First-principles data

formula & space group & observed & method & volume [Å³ per atom] \\
\hline
wurtzite AlN & P63mc & volume = 10.43 Å³/atom (diffraction) & MACE-MPA-0 (machine-learned potential) & 10.7 \\